{"formula": "KAlAs2", "sg": "P42/ncm", "xc": "r2SCAN+rVV10", "calculated minimum direct band gap [eV]": 1.51}
{"formula": "InPO4", "sg": "I41/amd", "xc": "HSE06", "calculated minimum direct band gap [eV]": 5.15, "ρ_calc [g cm⁻³]": 5.27, "energy relative to competing phases [meV/atom]": 58, "experiment": "InPO4 (Cmcm): density = 4.9 g/cm³"}
{"formula": "vysotskite (PdS)", "sg": "P42/m", "xc": "HSE06", "calculated minimum direct band gap [eV]": 1.06, "experiment": "band gap = 1.6 eV (approximate, n-type)"}
{"formula": "Br1 In1 Sb2 Se4", "sg": "P3m1", "xc": "HSE06", "calculated minimum direct band gap [eV]": 0.90, "experiment": "Br1 In1 Sb2 Se4 (C2/m): band gap = 1.35 eV (UV-vis diffuse reflectance)"}
{"formula": "B1 Br1 Se1", "sg": "P21", "xc": "HSE06", "calculated minimum direct band gap [eV]": 3.10}
{"formula": "Br3 Cd2 Cl3 Sr1", "sg": "P31m", "xc": "HSE06", "calculated minimum direct band gap [eV]": 4.45}
{"formula": "Cs1 Cu1 O2", "sg": "Cmcm", "xc": "HSE06", "calculated minimum direct band gap [eV]": 3.34, "ρ_calc [g cm⁻³]": 4.28, "energy relative to competing phases [meV/atom]": -34}
{"formula": "Cu3 Na1 Te2", "sg": "C2/m", "xc": "r²SCAN", "calculated minimum direct band gap [eV]": 0.78}
{"formula": "Al1 Ba1 H1 Pb1", "sg": "P3m1", "xc": "HSE06", "calculated minimum direct band gap [eV]": 0.82}
{"formula": "Hg1 S3 Zn2", "sg": "Imm2", "xc": "HSE06", "calculated minimum direct band gap [eV]": 2.07}
{"formula": "Pt7 Se12 Sn3", "sg": "Pm", "xc": "r²SCAN", "calculated minimum direct band gap [eV]": 0.84}
{"formula": "Ho1 Lu1 O3", "sg": "Pnma", "xc": "r²SCAN", "remark": "4f levels left out", "calculated minimum direct band gap [eV]": 4.83}